tetradymite-type Sb2SeTe2 [R-3m], two-dimensional (2D) nanosheet, 2-layer slab by PBE+D3(BJ) -> calculated band gap 0.39 eV [measured: bulk Sb2SeTe2 (R-3m): band gap = 0.34 eV (296 K, optical transmission)]
AgAl3 [P4/mmm], C_i^0, (001) biaxial strain ε = -1%, 32-atom cell, Ag-rich limit by PET-OMat-S (machine-learned potential) -> formation energy 1.26 eV
rutile SnO2 [P42/mnm], In substituting for Sn, 1 in 8 by PBE -> substitution energy 2.13 eV
TiSSe [R3m], sheet, 2 layers by r²SCAN (remark: doubtful: the smearing may have much effect on the result) -> ionization potential 6.49 eV
Ga3P2As [I-4m2], (100) slab, 5.8 Å thick film by LDA -> mean distance to the nearest neighbour 2.343 Å, distance between the film's outermost nuclei 4.449 Å, shortest distance between two atoms 2.314 Å
rock-salt NaBr [Fm-3m], (110) surface, 4.3 Å film by PBE+D4 -> electron affinity 2.31 eV [measured: NaBr (Fm-3m): electron affinity = 0.4 eV (experimental parameter quoted from the review by Poole et al.)]
InGa2AlO6 [Cm], neutral O vacancy (next to 2 Al, 1 Ga and 1 In), 30-atom cell, from the pure elements by PBE+D3 (remark: doubtful: it includes the strain energy of another functional's geometry) -> formation energy 4.20 eV
MoGeSi [I4mm], (110) slab, 9.2 Å thick film by PBE -> density of states within about 0.2 eV of the Fermi level 0.544 states/eV per atom
CaPbZrHfO6 [R3m] by PBEsol -> hole mass (harmonic mean over directions) 1.563 m_e
Rb2Ca2AsSb [P4mm], Ba_Rb (next to 4 As, 4 Ca, 4 Rb and 2 Sb), +1.5% biaxial strain in the (001) plane, 1/8 doping by PBEsol -> substitution energy 0.41 eV
Sr4Ti3O10 [I4/mmm], N substituting for O (site 1 of 4), 5% N by PBEsol (remark: doubtful) -> net spin moment of the cell 1 μB, largest spin moment on one atom 0.470 μB
alpha-PbO2-type germanium dioxide, (100) slab, 4.4 Å thick film by MACE-MPA-0 (machine-learned potential) -> surface energy 1.18 J/m²
Ge3Sc2Se3Te3 [P-1], S_Se (6-fold site), 1 out of 9 by MACE-MPA-0 (machine-learned potential) -> substitution energy -0.05 eV
ZrTiSi2 [P21/m] by LDA -> density of states within about 0.2 eV of the Fermi level 0.295 states/eV per atom
LaSbTe [P4/nmm], (100) slab, 4.4 Å thick film by LDA -> calculated band gap 0.00 eV
AlBAs2 [R3m] by SevenNet-l3i5 (machine-learned potential) -> volume 18.9 Å³ per atom